Simulation summary

Calculations on Cs₃FeCl₄F₂ (space group #123) with r2SCAN+U+rVV10 yield a density of 3.94 g/cm³.
With r2SCAN, we obtain for LuPaRh₂ (space group #38) a calculated band gap of 0.00 eV.
With r2SCAN+U, we obtain for MnF3 (space group Pnma) a largest atomic moment of 3.30 μB, a magnetisation of 0.89 T and a lead of parallel spins over the best other order of 4 meV per magnetic atom. Experiment gives MnF3 (monoclinic, C2/c) an ordered moment of 4 μB (for Mn, 4.2 K).
Calculations on rubidium tetrachloromanganate(II) (Rb₂MnCl₄) (space group #139) with r2SCAN+rVV10 yield a net magnetic moment of 0.00 μB per atom.
With r2SCANh, we obtain for manganese tetrafluoride (MnF₄) (space group #109) a formation energy of -2.54 eV per atom. Measurements on MnF4 (phase not stated) find a formation enthalpy of -1108 kJ/mol (298 K).
Calculations on greigite (Fe3S4) (space group Fd-3m) with r2SCAN yield a largest atomic moment of 3.44 μB, a magnetisation of 0.38 T, a size of the spin polarisation at Fermi level of 95 % and a lead of parallel spins over the best other order of -328 meV per magnetic atom. Experiment gives Fe3S4 (Fd-3m) an ordered moment of 3 μB (for Fe, 10 K, neutron powder diffraction) and a net moment of 0.534 μB/atom (at 5 K, from the saturation magnetisation, on a powder of microcrystals).
With r2SCAN, we obtain for CuPtF₆ (space group #2) (remark: the magnetic order is undecided) a net magnetic moment of 0.12 μB per atom.
With r2SCAN, we obtain for Ca₃Co₄Ga₄ (space group #217) a largest atomic moment of 1.37 μB, a magnetisation of 0.00 T, a size of the spin polarisation at Fermi level of 0.0 % and a lead of parallel spins over the best other order of -57 meV per magnetic atom.
With PBE, we obtain for NdRuSi₃ (space group #107) (remark: 4f moments left out) a net magnetic moment of 0.00 μB per atom.
With r2SCAN, we obtain for Rb₂Ca(CO₃)₂ (space group #166) a shear modulus of 22 GPa and a Young's modulus of 56 GPa.
With GW (G0W0 from HSE06), we obtain for rock-salt ScN (space group Fm-3m) (start: HSE06) a calculated band gap of 1.37 eV. In the lab, it shows a band gap of 1.2 eV (rock salt, ARPES).
Calculations on LaWMo3N5 (space group Pmmm) with r2SCAN yield a density of 9.11 g/cm³, a cohesive energy of 6.10 eV/atom and a states at Fermi level of 0.26 per eV per atom.
Calculations on RbSrCaCl5 (space group P21/c) with r2SCAN+rVV10 yield a formation energy of -2.76 eV per atom.
Calculations on MoPt2-type VNi₂ with r2SCAN yield a volume of 11.1 Å³ per atom. Measurements on it find a volume of 11.57 Å³/atom (diffraction).
Calculations on BiAu₃I₆ (space group #2) with HSE06 yield a calculated band gap of 1.82 eV.
With r2SCAN+rVV10, we obtain for K₂NiCl₆ (space group #225) a largest atomic moment of 1.77 μB and a magnetisation of 0.22 T.